First-principles data

- Zr2VN2 (C2/m), (100) surface, 9.0 Å film: MS-PBEl work function 3.71 eV
- cesium scandium cadmium bromide CsScCdBr6 (P312): HSE06 (remark: doubtful) CBM effective mass 1.03 mₑ
- delafossite PdCoO2, Bi_Co, 14.3% Bi-doped: PBEsol DOS near E_F (about ±0.4 eV) 0.424 states/eV per atom
- ordered In0.2Al0.8N (Imm2), In_Al⁰ (site 1 of 2), 50-atom simulation cell: HSE06 calculated largest E_g near the Fermi energy 3.329 eV, calculated gap between the highest occupied and lowest unoccupied levels 3.329 eV [measured: In0.2Al0.8N (alloy, P63mc): band gap 4.44 eV (film, in the basal plane, 300 K, spectroscopic ellipsometry)]
- Ce2Ni2Sn intermetallic (Immm): PBEsol DOS near E_F (about ±0.2 eV) 2.145 states/eV per atom, spin polarization P close to the Fermi level 26.94 %, maximum local spin moment 0.246 μ_B
- Cd3Zn5Se8 (Pmm2): HSE06 calculated largest E_g near the Fermi energy 1.932 eV, calculated gap between the highest occupied and lowest unoccupied levels 1.932 eV
- ScPt2Ga7 intermetallic (Fmmm), Sn_Ga (12-fold site), 1 of 21 replaced: PBEsol energy of substitution 0.38 eV
- Bi2InSe4I (C2/m), V_Se⁰ (next to 2 Bi and 1 In), 24-atom simulation cell: r²SCAN average nearest-neighbor outward relaxation at the defect site -0.065 Å, displacement d_max of the most displaced host atom 0.677 Å
- Mo4Cr3 intermetallic (Cmmm), Pb_Mo (14-fold site), 1 of 16 replaced: PBEsol energy of substitution 2.02 eV
- hafnium titanium nitride HfTi2N (Cmmm): HSE06 calculated band gap E_g 0.00 eV
- BaMgS2O8 (R-3), Se substituting for S, 1 in 8: LDA calculated largest E_g near the Fermi energy 4.716 eV, calculated gap between the highest occupied and lowest unoccupied levels 4.716 eV
- SrCa5HfO8 (Immm): r²SCAN hole effective mass (harmonic mean over directions) 1.259 mₑ, isotropic shear modulus μ (Hill approximation) 70.94 GPa, Hill-averaged Young's modulus 174.2 GPa, E_mix (ref. Sr6HfO8 and Ca6HfO8, both Fm-3m) 14.42 meV per atom, Poisson's ratio (Hill) 0.228, polycrystalline longitudinal sound velocity 6.773 km/s